{"formula": "Ni1 O2 Sb1(110) surface", "sg": "C2221", "case": "8.8 Å film", "xc": "HSE", "remark": "doubtful: it includes the strain energy of another functional's geometry", "surface energy [J/m²]": 0.15}
{"formula": "VOF2", "sg": "P21/c", "case": "Cl substituting for O, 1 in 8", "xc": "r²SCAN0", "computed gap between filled and empty levels [eV]": 4.608, "net spin moment of the cell [μB]": 9, "largest spin moment on one atom [μB]": 1.605}
{"formula": "wurtz-stannite Ag2CdGeS4", "case": "Te_{S} (site 1 of 3), 1 in 16", "xc": "r²SCAN", "computed widest gap near the Fermi level [eV]": 0.792, "computed gap between filled and empty levels [eV]": 0.792, "measured": "undoped Ag2CdGeS4 (orthorhombic): band gap 2.32 eV"}
{"formula": "Cu4ZrS4", "sg": "I-42m", "case": "(001) surface, 10.7 Å film", "xc": "MS0", "remark": "doubtful: it includes the strain energy of another functional's geometry", "surface energy [J/m²]": 0.16}
{"formula": "AgCuCdSiS4", "sg": "I-4", "case": "Sb substituting for Cd, 1 in 4", "xc": "r²SCAN+rVV10", "remark": "doubtful", "substitution energy [eV]": 2.64}
{"formula": "intermetallic TaPt(110) surface", "sg": "P4/nmm", "case": "14.2 Å film", "xc": "HSE", "work function [eV]": 4.82}
{"formula": "Ca4SnP", "sg": "P4/mmm", "case": "(101) surface, 4.1 Å film", "xc": "HSE", "computed band gap [eV]": 0.00}
{"formula": "intermetallic HfAgZn", "sg": "P-62m", "xc": "r²SCAN", "lowest optical phonon at the zone centre (negative if imaginary) [cm⁻¹]": 60.12}
{"formula": "Br1 F6 Hg1 P1", "sg": "P1", "case": "two-dimensional crystal, 2 layers", "xc": "vdW-DF3-opt2", "remark": "doubtful: the gap is so narrow that the bands may be crossed or inverted", "computed band gap [eV]": 0.03}
{"formula": "intermetallic Sc6PtCu5", "sg": "Cmmm", "xc": "GGA-PBEsol", "density of states within about 0.4 eV of the Fermi level [states/eV per atom]": 0.758, "shear modulus (Hill average) [GPa]": 44.67, "Young's modulus (Hill average) [GPa]": 117.5, "Poisson's ratio (Hill average)": 0.315, "longitudinal speed of sound in a polycrystal [km/s]": 5.047, "transverse speed of sound in a polycrystal [km/s]": 2.621}
{"formula": "intermetallic ScZr8", "case": "slab model of the (10-10) surface, about 7 Å thick ({11-20} on the underlying hexagonal axes), with Hf for the outermost Zr", "xc": "GGA-PBEsol", "mean distance to the nearest neighbour [Å]": 2.910, "height between the outermost atoms [Å]": 4.910, "distance from a replaced site to the nearest atom of the rest of the film [Å]": 2.805}
{"formula": "hafnium chromium silicide (HfCrSi)", "sg": "Pnma", "case": "(010) surface, 6.8 Å film", "xc": "HSE", "work function [eV]": 3.97}
{"formula": "thorium tantalum oxide (ThTa2O7)", "sg": "P-1", "case": "V_{O}^{0} (site 4 of 7), 40-atom cell", "xc": "r²SCAN", "largest shift of a host atom [Å]": 0.187}
{"formula": "intermetallic RuCo2Ni2Al5", "sg": "P4mm", "xc": "HSE", "computed band gap [eV]": 0.00}
{"formula": "chalcopyrite CdSnP2", "sg": "I-42d", "case": "Au substituting for Sn, 1 in 8", "xc": "GGA-PBEsol", "computed gap between filled and empty levels [eV]": 0.000}
{"formula": "potassium lanthanum sulfide (KLaS2)", "sg": "R-3m", "xc": "evGW@r²SCAN", "computed widest gap near the Fermi level [eV]": 5.273, "computed gap between filled and empty levels [eV]": 5.273, "measured": "KLaS2 (R-3m): optical gap 3.82 eV (at room temperature, from the photoluminescence excitation spectrum, on a lightly Eu-doped single crystal)"}
{"formula": "magnesium manganese bromide (MgMnBr6)", "sg": "P-1", "xc": "r²SCAN", "computed band gap [eV]": 0.33}
{"formula": "Ag1 Ge1 O5 Ta1", "sg": "C2/c", "case": "H_{i}^{0}, 32-atom cell", "xc": "optPBE-vdW", "computed widest gap near the Fermi level [eV]": 2.268, "computed gap between filled and empty levels [eV]": 0.000}
{"formula": "BaInAlTe4", "sg": "P4/nbm", "xc": "PET-MAD-S 1.6+D3(BJ) (machine-learned potential)", "shear modulus (Hill average) [GPa]": 13.46, "Young's modulus (Hill average) [GPa]": 33.95, "elastic constant C11 [GPa]": 38.13, "elastic constant C12 [GPa]": 15.35, "elastic constant C13 [GPa]": 13.79, "elastic constant C33 [GPa]": 52.96}
{"formula": "Co2PdNi3", "sg": "C2/m", "case": "(100) surface, 8.2 Å film", "xc": "GGA-PBEsol", "density of states within about 0.2 eV of the Fermi level [states/eV per atom]": 1.321, "spin polarisation near the Fermi level [%]": -78.17, "largest spin moment on one atom [μB]": 1.887}
{"formula": "intermetallic Ca3Pd2Ag7", "sg": "R-3m", "xc": "GGA-PBEsol", "energy of formation [eV per atom]": -0.29}
{"formula": "Ba2PtPd", "sg": "P21/m", "case": "(100) surface, 11.4 Å film", "xc": "GGA-PBEsol", "work function [eV]": 2.67}
{"formula": "Sc3PtC", "sg": "Imma", "xc": "HISS", "density of states within about 0.4 eV of the Fermi level [states/eV per atom]": 0.519}
{"formula": "Ag1 Br2 Cl1 Cs1", "sg": "I4/mmm", "case": "V_{Ag}^{0} (next to 4 Br and 2 Cl), 30-atom cell, from the pure elements", "xc": "DFT-LDA", "remark": "doubtful", "defect formation energy [eV]": 1.34}